- TaPtSi4 [Amm2]: DFT (PBEsol) volume 14 Å³ per atom
- ZrSSe [P3m1]: revTPSS (remark: doubtful: it includes the strain energy of another functional's geometry) formation energy -1.5 eV per atom
- YSiGeNbS8 [I-4m2]: DFT-LDA (remark: without LO-TO splitting) highest zone-center phonon frequency 599 cm⁻¹
- ordered InTe0.25Se0.25S0.5, freestanding sheet: DFT-LDA (remark: doubtful) ionization potential 5.7 eV
- 15R-SiC, ε_[0001] = +0.5%, uniaxial: r2SCAN meta-GGA calculated band gap 2.3 eV [measured: unstrained SiC (15R, R3m): band gap 3.0 eV (indirect)]
- V6GaSi [Pm-3]: DFT (PBE) volume 13 Å³ per atom
- trigonal Se: PBE+D3 (remark: doubtful: it relaxed to a cell whose proportions differ from the given one's by over 8%; without LO-TO splitting) highest zone-center phonon frequency 206 cm⁻¹ [measured: highest zone-centre phonon 233 cm⁻¹ (trigonal, vibrational spectroscopy)]
- CdHgSbF [P-6m2]: PBE+D3(BJ) density 7.020 g/cm³, mean distance to the nearest neighbour 2.704 Å, lattice constant a 4.683 Å, lattice constant c 5.652 Å, mean distance from the Sb site to its 5 nearest neighbours 2.753 Å
- L12 PtNi3 [Pm-3m]: revPBE volume 12 Å³ per atom
- TaVCN [P3m1], (10-10) plane strained biaxially by +1.5%: DFT (PBE) density of states within about 0.2 eV of the Fermi level 0.715 states/eV per atom, mean Fermi velocity 2.707 10⁵ m/s, energy relative to the unstrained cell 9.966 meV/atom, mean in-plane stress, positive in tension 9.825 GPa
- monoclinic NiP2 [C2/c], +1.6% biaxial strain in the (100) plane: MACE-MPA-0+D3(BJ) (machine-learned potential) energy relative to the unstrained cell 9.404 meV/atom, mean in-plane stress, positive in tension 6.442 GPa
- RhCo4Ni [Cm]: PET-OMat-S (machine-learned potential) shear modulus (Hill average) 90.56 GPa, Young's modulus (Hill average) 228.6 GPa
- FePt [Pm-3m]: DFT (PBE) (remark: not the ground state) density of states within about 0.2 eV of the Fermi level 1.395 states/eV per atom, mean Fermi velocity 3.040 10⁵ m/s, spin polarisation near the Fermi level -81.07 %, largest spin moment on one atom 3.097 μB [measured: FePt (P4/mmm): ordered moment 2.8 μB (for Fe)]
- ordered Mn3Ga0.5Al0.5 [Cmmm]: PET-OMat-S (machine-learned potential) shear modulus (Hill average) 62.77 GPa, Young's modulus (Hill average) 161.5 GPa
- LiAl3 [P63/mmc], in the LiZn3 lattice: optB86b-vdW (remark: doubtful) density of states within about 0.2 eV of the Fermi level 0.337 states/eV per atom
- AuCu3-type YPt3: SevenNet-0 (machine-learned potential) bulk modulus 170 GPa
- MoSTe [P63mc]: PBE+D3(BJ) formation energy -0.6 eV per atom
- CaFeSi [P63/mmc]: DFT (PBE) formation energy -0.1 eV per atom
- high quartz (SiO2): DFT (PBEsol) density 2.400 g/cm³, mean distance to the nearest neighbour 1.617 Å, lattice constant a 5.086 Å, lattice constant c 5.566 Å, shortest distance from Si to another atom 1.617 Å [measured: density 2.533 g/cm³ (high quartz (hexagonal, called α in source), high-temperature form), a = 4.999, c = 5.457 Å (high quartz, high-temperature form)]
- GeSi5C6 [P3m1], ε_[11-20] = +3%, uniaxial: GFN1-xTB (tight binding) mean electron effective mass 0.67 electron masses
- Ga3PAs2 [P3m1], -2% uniaxial strain along [1-100]: HSE06@PBE calculated smallest direct gap 1.444 eV
- In2Si2O7 [C2/m], at 12 GPa: DFT (PBEsol) lowest optical phonon at the zone centre (negative if imaginary) 86.39 cm⁻¹, mean electronic relative permittivity 3.413
- Sc2GeSiO7 [Cm], +4.5% shear, axes [010] and [001]: DFT (PBE) energy relative to the unstrained cell 5.816 meV/atom, shear stress 3.323 GPa
- Li3SbS4 [I-43m]: DFT (PBEsol) (remark: doubtful) mean electron effective mass 1.08 electron masses
- Al3B5N8 [Pm], 2 GPa: HSE06@PBE calculated smallest direct gap 3.344 eV
- ordered Hg0.8Zn0.2Se [R3m], (0001) plane strained biaxially by -1%: Stillinger-Weber (force field) energy relative to the unstrained cell 1.652 meV/atom, mean in-plane stress, positive in tension -0.987 GPa
- rock-salt CsCl [Fm-3m]: rSCAN volume 43 Å³ per atom [measured: volume 43.24 Å³/atom (diffraction)]
- MgZnSc4Se8 [F-43m], -2% biaxial strain in the (001) plane: DFT (PBEsol) calculated band gap 0.4 eV
- TaPbSe2 [P-6m2], at 1 GPa: revPBE density of states within about 0.2 eV of the Fermi level 0.438 states/eV per atom, mean Fermi velocity 5.019 10⁵ m/s
- β-Si3N4 [P63/m], +4.5% shear, axes [11-20] and [1-100]: DFT (PBEsol) mean distance to the nearest neighbour 1.735 Å, shortest distance from Si to its first shell of neighbours 1.729 Å, longest distance from Si to its first shell of neighbours 1.752 Å
- NiCu [Cmmm]: DFT (PBEsol) formation energy 0.1 eV per atom
- SnSi2CGe2 [Imm2]: DFT (PBE) formation energy 0.4 eV per atom